rhombohedral Hf4VCN4 (R3m) by SevenNet-l3i5 (machine-learned potential) → elastic constant C44 120.7 GPa, Poisson's ratio (Hill average) 0.312, longitudinal speed of sound in a polycrystal 5.686 km/s, transverse speed of sound in a polycrystal 2.969 km/s, elastic Debye temperature 440.2 K
cubic SrCaSnZrO6 (F-43m) by r²SCAN (remark: doubtful) → volume 14 Å³ per atom
cubic MnPtAgGe (F-43m), using the MnCoAgGe cell parameters by PBE → density of states within about 0.2 eV of the Fermi level 0.326 states/eV per atom, mean Fermi velocity 5.653 10⁵ m/s, spin polarisation near the Fermi level 28.99 %, largest spin moment on one atom 3.869 μB
orthorhombic PbBr2 (Cmce), under biaxial strain of +3% in the (001) plane, other dimensions fixed by PBE0@PBE → computed band gap 4.0 eV [experimental value: unstrained PbBr2 (Pnma): band gap = 4.1 eV (8 K, two-photon excitation spectroscopy)]
HgPb2Sn (Cm) by r²SCAN → volume 29 Å³ per atom
rhombohedral Cs4AlNbBr12 (R-3m) by PBE (remark: doubtful: the gap is so narrow that the bands may be inverted) → hole mass (harmonic mean over directions) 2.508 m_e
TaNb2WRu2 (P4mm), +1.5% biaxial strain in the (110) plane, other dimensions held by r²SCAN → density of states within about 0.2 eV of the Fermi level 0.854 states/eV per atom, energy relative to the unstrained cell 11.84 meV/atom, mean in-plane stress, positive in tension 7.877 GPa
trigonal Sc2GaAlN4 (P3m1), under biaxial strain of +1.6% in the (0001) plane, other dimensions fixed by CHGNet 0.3.0 (machine-learned potential) → energy relative to the unstrained cell 6.485 meV/atom, mean in-plane stress, positive in tension 4.909 GPa